| Crystal | Symmetry | System | Functional | Remark | Result | experiment |
|---|---|---|---|---|---|---|
| ScZnAlO$_{4}$ | R3m | +2.4% axial strain in the [0001] direction | DFT (r2SCAN) | - | avg. transverse strain ε$_{T}$ -0.687 % | - |
| NiZnGa | P42/mmc | - | TM | - | formation energy per atom -0.26 eV atom⁻¹ | - |
| NaHgSbTe4 | I-4 | - | GAM | - | theoretical bandgap 0.75 eV | - |
| TiIrP | P$\bar{6}$2m | - | PET-MAD-S 1.6 (machine-learned potential) | - | formation energy per atom -1.10 eV atom⁻¹ | - |
| ZrCu2Hg | Fm-3m | - | PBEsol+SOC | - | formation energy per atom -0.24 eV atom⁻¹ | - |
| GaB$_{2}$NP$_{2}$ | P3m1 | - | DFT (r2SCAN) | - | theoretical E$_{g}$^dir 1.277 eV | - |
| CuHg$_{2}$GaTe$_{4}$ | Cm | - | MACE-MPA-0 (machine-learned potential) | - | V/N 32.7 Å³ per atom | - |
| Ge$_{3}$Se$_{2}$S | P$\bar{1}$ | - | DFT (LDA) | doubtful: it includes the strain energy of another functional's geometry | formation energy per atom -0.26 eV atom⁻¹ | - |
| ZrInAl2 | I-4m2 | - | HISS | - | V/N 18.8 Å³ per atom | - |
| Rb2CsNbO4 | I-42m | - | DFT (PBEsol) | - | theoretical density 3.907 g/cm3; average distance from each atom to its closest neighbor 2.222 angstrom; lattice parameter a 6.155 angstrom; lattice parameter c 10.34 angstrom; average nearest-neighbor distance at the 4-coordinate Cs site 3.012 angstrom | - |
| Ti$_{2}$Ta$_{4}$N$_{3}$ | Cm | - | DFT (r2SCAN) | - | theoretical density 12.34 g/cm3; average distance from each atom to its closest neighbor 2.114 angstrom; lattice parameter a 5.270 angstrom; b 9.055 angstrom; lattice parameter c 4.861 angstrom; ∠(a, c) of the conventional cell 90.73 ° | - |
| TaO$_{2}$At | Cmcm | - | rVV10 | - | lowest optical phonon frequency at Γ (imaginary shown as negative) 36.34 cm^-1 | - |
| Ru$_{2}$AlNi | Pmm2 | - | HSE12s+SOC | - | DOS within ~0.2 eV of E$_{F}$ 0.407 states/eV per atom; mean magnitude of the group velocity on the Fermi surface 4.886 10⁵ m/s | - |
| Cu3Au-type Pt$_{3}$In | - | - | DFT (LDA) | - | DOS within ~0.2 eV of E$_{F}$ 0.741 states/eV per atom; mean magnitude of the group velocity on the Fermi surface 4.038 10⁵ m/s | - |
| FrTl$_{2}$TaO$_{4}$ | I$\bar{4}$2m | - | DFT (PBEsol) | - | m$_{e}$* 0.43 mₑ | - |
| orthorhombic tridymite (SiO$_{2}$) | C222$_{1}$ | (001)-plane biaxial strain: +1% | hybrid DFT (HSE06) | - | theoretical bandgap 7.34 eV | SiO2 (P3221): optical gap = 8.5 eV (the onset of absorption, not the exciton's peak, at 80 K, by optical absorption, on a single crystal) |